Computed values

crystal, space group, measured, method, remark, cell volume per atom [Å3/atom]
BaGe7As12, R-3, -, r2SCAN, -, 25
CaIn2Ir4Sn4, I-42m, -, r2SCAN, -, 21
Ga₂In₂PSb₃, "Amm2, no. 38", -, PBEsol, -, 29
Ga₂InAsSb₂, "Imm2, no. 44", -, r²SCAN+D4, -, 28
MgYPd5P2, P4/mmm, -, LAK, -, 17
Mo₅Ti₃, "C2/m, no. 12", -, r2SCAN, -, 16
SnLiRbCl₆, "P312, no. 149", -, r2SCAN, -, 30
Sn₂ZrSe₆, "P3̄1m, no. 162", -, r²SCAN+D3(BJ), -, 27
NiScMg, "P6̄2m, no. 189", -, r²SCAN+rVV10, -, 17
Al₂IrCr, "Fm3̄m, no. 225", -, r2SCAN, -, 14
AgTlO2, R-3m, -, PET-OMAD-S (machine-learned potential), -, 16
AuCsS₂, "P4/mbm, no. 127", -, PET-MAD-S 1.6 (machine-learned potential), -, 29
AlGaIr₂Zr₂, "Amm2, no. 38", -, r2SCAN, -, 17
PdNi₄Cu₂, "Cm, no. 8", -, MACE-MPA-0 (machine-learned potential), -, 12
tetragonal perovskite strontium zirconate, -, SrZrO3 (Pnma): volume = 13.79 Å³/atom (diffraction), PBEsol, -, 14
W₅Ta₄, "I4/mmm, no. 139", -, r2SCAN, -, 17
ZnKP, "P6₃/mmc, no. 194", volume = 24.48 Å³/atom (diffraction), r²SCAN+rVV10, -, 24
Pd₄CaGe₂, "P4₂/mnm, no. 136", -, PBEsol, -, 17
TiHfTe₃, "P2₁/m, no. 11", -, r2SCAN, -, 27
In₄Cu₂Au, "P1̄, no. 2", -, r2SCAN, -, 20
BaSr2Al2SnO9, P-3m1, -, PBEsol, -, 12
Cd₂ZnMg₃S₄Se₂, "P1, no. 1", -, r2SCAN, -, 24
ordered Ba₂.₅Ca₀.₅Mg₂, "P4/mmm, no. 123", -, MACE-MPA-0 (machine-learned potential), -, 43
Co₂Ir, "P6̄m2, no. 187", -, SevenNet-l3i5 (machine-learned potential), not the ground state, 12
ordered Hf₁.₅Zr₀.₅Ni₃, "Cm, no. 8", -, N12, -, 15
Mn₂NbS₆, "C2/m, no. 12", -, rVV10, -, 19
Zr₆ScHfSb₄P₄, "Cm, no. 8", -, PET-OMAD-S (machine-learned potential), -, 21
Pd₃S, "Cmcm, no. 63", -, PET-OMAD-S (machine-learned potential), -, 15
InZnLaMg, "F4̄3m, no. 216", -, PET-MAD-S 1.6 (machine-learned potential), -, 24
Cd₂K₂STe₂, "C2/m, no. 12", -, r2SCAN, -, 34
Rb2PdH4, P42/mnm, volume = 20.60 Å³/atom (diffraction), r²SCAN+D3(BJ), -, 20
AuYGe, "Cmcm, no. 63", AuYGe (P63mc): volume = 20.52 Å³/atom (diffraction), r2SCAN, -, 21